Simulation summary

According to DFT (r2SCAN), CuAl2O4 (space group Fd-3m) (-0.5% uniaxial strain along [111]) has a magnetic moment of 0.14 μB per atom. According to BEEF-vdW, TaCo4Cu (space group F-43m) (+4.5% biaxial strain in the (001) plane, other dimensions held) (remark: doubtful) has a magnetic moment of 0.66 μB per atom. According to AM05+SOC, Co₅Hf (space group F4̄3m) has a magnetic moment of 1.10 μB per atom. According to SOGGA11, VBr₃ (space group C2/m) (ferromagnetic (001) sheets with alternating magnetization) has a magnetic moment of 0.00 μB per atom. According to DFT-PBEsol, CaCuFeP2 (space group I-4m2) (remark: not the ground state) has a magnetic moment of 0.32 μB per atom. According to r2SCAN0, CoCuP₂O₇ (space group C2) (at 16 GPa) (remark: doubtful) has a magnetic moment of 0.36 μB per atom. According to DFT-PBEsol, InFe₃ (space group P6₃/mmc) (collinear up-up-down state) has a magnetic moment of 0.32 μB per atom. At the mBEEF level, C₄H₁₂Br₄FeAs (space group F4̄3m) (at 2 GPa) shows a magnetic moment of 0.23 μB per atom. At the DFT-PBEsol level, Pd₂RhFe (space group P4/mmm) (lattice fixed to that of FeRhNi₂) shows a magnetic moment of 0.97 μB per atom. At the MS-B86bl level, Al₆OsReU₄ (space group P3̄m1) (uniaxial strain ε = +1.5% along [0001]) shows a magnetic moment of 0.74 μB per atom. According to LDA+SOC, Ti3NbRu3Co (space group P4mm) has a magnetic moment of 0.14 μB per atom. At the DFT-PBEsol level, Al₃Fe₂Ce (space group P6/mmm) (remark: not the ground state) shows a magnetic moment of 0.50 μB per atom. At the DFT (r2SCAN) level, Mn₃ScS₄ (space group R3̄m) shows a magnetic moment of 0.00 μB per atom. According to DFT (LDA), inverse Heusler CoFe₂Ge has a magnetic moment of 1.19 μB per atom. In the lab, it shows a saturation moment per atom of 1.25 μB (polycrystal, 5 K, SQUID magnetometry at 5 T). At the hybrid DFT (HSE06) level, Co3Pd5 (space group Pmm2) (remark: doubtful: the cell isn't fully relaxed) shows a magnetic moment of 1.00 μB per atom. According to DFT-PBEsol, Pt₄Co₅ (space group I4/mmm) has a magnetic moment of 1.15 μB per atom. At the PBEsol+U+SOC level, Al₆Eu₂LaGe₆ (space group P3̄1m) shows a magnetic moment of 0.93 μB per atom. At the r2SCAN+SOC level, Al₂Co₄MoTa (space group P4/mmm) shows a magnetic moment of 0.62 μB per atom. At the hybrid DFT (HSE06) level, IrRuMoO₆ (space group P3̄m1) shows a magnetic moment of 0.21 μB per atom. According to AM05+SOC, FePtAl (space group P63/mmc) has a magnetic moment of 0.90 μB per atom. According to v2-sregTM, Ga₄Mn₂Sc (space group I4/mmm) has a magnetic moment of 0.64 μB per atom. At the HSEsol level, Fe₂Hf (space group Fd3̄m) (spin arrangement: tetrahedral) shows a magnetic moment of 0.00 μB per atom. In the lab, Fe2Hf (MgCu2 type, Fd-3m) shows a saturation moment per atom of 0.973 μB. According to DFT (r2SCAN), Ni₇Fe₂ (space group P6̄2m) has a magnetic moment of 1.16 μB per atom. According to WC, USn (space group R-3m) (+2.4% uniaxial strain along [0001], other dimensions held) has a magnetic moment of 1.03 μB per atom.